First-principles data

Crystal, Space group, Case, expt., Method, Remark, Result
CoCrP₂, #26, "neutral cobalt on the phosphorus site (Co_P) (next to 2 Co, 4 Cr and 2 P), pure-element reservoirs, 32-atom supercell", -, PBEsol, -, E_f 3.11 eV
Cd₂SnBr₆, #12, "neutral vacant tin site (Va_Sn), pure-element reservoirs, 36-atom supercell", -, PET-OMat-S+D3(BJ) (machine-learned potential), -, E_f 2.10 eV
KNaHg2Br6, R-3, "(11-20) surface, 7.1 Å film", -, PBEsol, "doubtful: the cells may differ in a second way, such as a distortion that only some of them made, so their differences needn't come from the stated change", surface energy per unit area 0.07 J/m²
ScZrS₃, #188, -, -, r2SCAN, -, volume 21.9 Å³/atom
Bi₂O₂Se, #15, "(1 0 0) surface, 16.5 Å slab", "Bi2O2Se (I4/mmm): ionisation energy = 5.1 eV (n-type, valence band level)", PBEsol, -, IP 4.34 eV
V₃W₆Cr₂, #12, -, -, r2SCAN, -, formation enthalpy 0.01 eV atom⁻¹
Sr₄FeCo₃N₈, #8, -, -, PBEsol, -, calculated band gap 0.00 eV
Cs₃H₂F, #71, "(0 0 1) surface, 13.0 Å slab", -, r2SCAN+D3(BJ)-ATM, -, conduction band minimum below the vacuum level 0.36 eV
CsCl-type RhGa, -, "(1 1 0) surface, 4.2 Å slab", -, MACE-MPA-0 (machine-learned potential), -, surface energy per unit area 1.31 J/m²
ordered Cu₂Sn₀.₅Ge₀.₅Te₃, #8, -, -, BEEF-vdW, -, calculated band gap 0.00 eV
Ba5Sn2Bi, Fmmm, "Pb substituting for Bi, 1 in 4", -, HSE06, -, D(E) averaged from about 0.4 eV below to about 0.4 eV above EF 0.355 states/eV per atom
Ba₄O₃, #215, -, -, BEEF-vdW, -, calculated widest DOS gap near the Fermi level EF 1.053 eV; calculated energy gap between occupied and unoccupied states 0.215 eV
NaFeO6I, P312, -, -, LDA+U, -, max. atomic spin moment ms 2.014 μ_B
L12 Fe₃Pt, #221, -, ordered moment = 2.7 μB (for Fe), r2SCAN+rVV10, -, D(E) averaged from about 0.2 eV below to about 0.2 eV above EF 0.949 states/eV per atom; mean Fermi velocity ⟨vF⟩ 2.998 10⁵ m/s; spin polarization near the Fermi level -75.88 %; max. atomic spin moment ms 3.104 μ_B
Ba₂SrTiAl₂O₉, #164, -, -, PBEsol, "doubtful: the average over energy may be far from the value at the Fermi level itself, and can even change the other way", D(E) averaged from about 0.4 eV below to about 0.4 eV above EF 0.669 states/eV per atom
Be2Hf, P6/mmm, -, -, MS2, -, D(E) averaged from about 0.4 eV below to about 0.4 eV above EF 0.548 states/eV per atom
Y₂IrNi₃Ga₄, #21, "substitutional copper on the nickel site (Cu_Ni) (4-fold site), 1/9 substitution", -, HSE06, -, substitutional energy 0.57 eV
Nb₂VC₂, #12, "(0 0 1) surface, 16.5 Å slab", -, PBEsol, -, work function Φ 3.30 eV
NbSi2, P3112, "neutral Nb vacancy, 27-atom cell", -, r2SCAN, -, "avg. 1NN radial relaxation around the defect (+ outward, − inward) -0.062 Å; maximum host-atom displacement 0.158 Å"
Ir₂RhAl₃, #123, "neutral vacant iridium site (Va_Ir), pure-element reservoirs, 24-atom supercell", -, rev-vdW-DF2, doubtful: it includes the strain energy of another functional's geometry, E_f 1.75 eV
Ca6SO2Cl6, P-31m, -, -, GAM, -, effective mass of electrons 0.94 m_0
ordered Sn₀.₁₂₅Ge₀.₄₃₇₅Si₀.₄₃₇₅, #6, "substitutional phosphorus on the tin site (P_Sn) (next to 3 Ge and 1 Si), 1/4 substitution", -, SevenNet-0 (machine-learned potential), -, substitutional energy -0.23 eV
WTaAs₃, #12, "(1 0 0) surface, 22.1 Å slab", -, HSE12s, doubtful: it includes the strain energy of another functional's geometry, surface energy per unit area 0.74 J/m²
ScPb₂BiO₆, #14, -, -, N12, -, direction-averaged hole mass mh (harmonic mean) 2.588 m_0